DFT results

We ran DFT-PBEsol on Ti2InC in P63/mmc and found that its cell parameter a is 3.108 Å, its c is 14.03 Å, its mass density is 6.295 g/cm3 and its average nearest-neighbor distance ⟨d_NN⟩ is 2.330 Å. In experiments on it, a = 3.13, c = 14.06 Å (MAX phase) and the density is 6.2 g/cm³ (theoretical density from lattice parameters).

When SnIn₂CdO₆ in P6̄m2 is calculated with DFT-r2SCAN, the V/N is 13.8 Å³/atom.

When ordered Sn₀.₁₂₅Si₀.₃₇₅Ge₀.₅ in P3m1 is calculated with DFT-PBE, the cell parameter a is 4.057 Å, the c is 26.80 Å, the mass density is 4.290 g/cm3, the average nearest-neighbor distance ⟨d_NN⟩ is 2.464 Å, the smallest first-neighbour distance of tin is 2.579 Å and the distance from Sn to its farthest first-shell neighbor is 2.676 Å.

When GaAl5N6 in P31m (+1% biaxial strain in the (11-20) plane) is calculated with DFT-PBE, the static k value is 9.2.

We ran DFT-PBEsol on InAlNAs in R3m (on the lattice of InGaNAs) and found that its average nearest-neighbor distance ⟨d_NN⟩ is 2.102 Å and its first-shell ⟨d⟩ at the Al site is 1.876 Å.

We ran DFT-r2SCAN on Cs4CdPb3Br12 in Im-3m (remark: doubtful) and found that its hole effective mass m_h* harmonically averaged over directions is 0.307 m_e.

When Mn₅O₈ in C2/m is calculated with DFT-PBEsol, the V/N is 10.0 Å³/atom. In experiments on it, the volume is 10.42 Å³/atom (diffraction).

We ran DFT-PBE on ordered Cd₀.₂₅Mg₀.₇₅S in P3m1 and found that its V/N is 23.8 Å³/atom.

When KCuO in P4/mmm is calculated with DFT (LDA), the electron effective mass is 0.54 m_e.

We ran DFT (LDA) on FeBiO₃ in R3c (+2% biaxial strain parallel to (101̄0)) and found that its V/N is 11.1 Å³/atom. In experiments on unstrained FeBiO3 (R3c), the volume is 12.47 Å³/atom (295 K, diffraction).

We ran DFT-PBEsol on hexagonal diamond Si (remark: doubtful) and found that its arithmetic mean of the Voigt and Reuss shear moduli is 60.50 GPa, its E_Hill is 149.4 GPa, its Poisson's ratio (Hill) is 0.235, its empirical Vickers hardness estimate is 9.136 GPa, its speed of sound (longitudinal, polycrystalline) is 8.659 km/s and its polycrystalline shear wave velocity is 5.098 km/s. Experiment gives Si (Fd-3m) a shear modulus of 68.1 GPa (treated as isotropic solid), a Poisson's ratio of 0.23 (polycrystal), a longitudinal speed of sound of 8.43 km/s (approximate) and a transverse speed of sound of 5.35 km/s (298 K, isotropic average from elastic moduli). Experiment gives Si (cubic, Fd-3m) a Knoop hardness of 1150 kgf/mm² (298 K). Experiment gives Si (diamond, Fd-3m) a Young's modulus of 169 GPa (298 K, in the (111) plane).

We ran DFT-PBEsol on 4H-GeC in P6₃mc (+1% biaxial strain parallel to (0001)) and found that its V/N is 12.1 Å³/atom.

We ran SevenNet-0+D3(BJ) (machine-learned potential) on ordered YIn₀.₅Ga₀.₅O₃ in P6̄m2 and found that its wavenumber of the lowest-lying optical phonon at the Brillouin zone centre (negative if imaginary) is 64.83 cm^-1.

We ran DFT-PBE on SnTiCu in P6₃mc and found that its V/N is 17.1 Å³/atom.

When Mn₃O₄ in Fd3̄m (pressurized to 8 GPa) is calculated with rev-vdW-DF2, the total magnetic moment per atom is 0.15 μ_B/atom. In experiments on Mn3O4 (body-centred tetragonal, I41/amd) at ambient pressure, the saturation moment per atom is 0.264 μB.

We ran DFT-PBEsol on SbScS2Te in Imm2 and found that its computed smallest direct gap is 0.702 eV.